First-principles data

Formula  Symmetry  Case  measured  Theory  Volume [Å³ per atom]
cubic CsCdCl3  -  -  volume 28.12 Å³/atom (diffraction)  DFT (LDA)  27.1
TiZrTaSe6  P3m1  +3% biaxial strain in the (0001) plane  -  rVV10  24.7
Hf2RuPdP2  Cm  -  -  DFT-PBEsol  17.3
Fe2Co2Pd3  R3m  -  -  DFT (r2SCAN)  13.3
NbO  P4/nmm  -  NbO (Pm-3m): volume 12.44 Å³/atom (diffraction)  OFR2  11.4
Mg2BeZn2Te5  I-4m2  -  -  DFT-PBEsol  28.7
Cs4RbAuO2S  P4/mmm  -  -  DFT (r2SCAN)  35.9
C4H5N3O2  P1  +1.5% uniaxial strain along [100]  unstrained C4H5N3O2 (P1): volume 9.69 Å³/atom (105 K, diffraction)  r²SCAN+D3(BJ)  9.3